According to PBEsol, MnCo₂Sn [#225] (+3% uniaxial strain along [110], other dimensions held) has an orbital magnetic moment μ_L of the most magnetic species of 0.020 μ_B, an energy relative to the unstrained structure of 10.88 meV atom⁻¹ and a uniaxial tensile stress (negative in compression) of 8.876 GPa.
At the PBEsol level, Cd₂SiO₄ [#139] shows a B_0 of 195 GPa. In experiments on Cd2SiO4 (Fddd), the bulk modulus is 119.2 GPa (single crystal, 298 K, single-crystal X-ray diffraction in a diamond-anvil cell to 9.51 GPa).